DFT results

Co₄UB (P6/mmm), Ta at the U position (18-fold site), 1 in 6; GGA-PBEsol (remark: doubtful); a 4.771 angstrom; c-axis lattice parameter 6.843 angstrom; ⟨d⟩ from the doped site to its 18 NNs 2.751 angstrom; relative variation of the volume per atom -1.269 %
Bi₃LiO₄At₂ (Amm2); HSE; a 5.605 angstrom; b-axis length 5.611 angstrom; c-axis lattice parameter 13.87 angstrom; density 8.511 g/cm^3; mean NN distance 2.444 angstrom; shortest interatomic distance 2.096 angstrom
PdHfSb (Pnma); r²SCAN; a 6.636 angstrom; b-axis length 4.397 angstrom; c-axis lattice parameter 7.950 angstrom; density 11.64 g/cm^3; mean NN distance 2.741 angstrom; shortest interatomic distance 2.650 angstrom [measured: a = 6.754 Å (powder X-ray diffraction, on the paper's own axes)]
BaSrAgSb (F-43m); r²SCAN; a 8.150 angstrom; density 5.577 g/cm^3; mean NN distance 3.529 angstrom; mean interatomic distance between silver and its 8 nearest neighbouring atoms 3.529 angstrom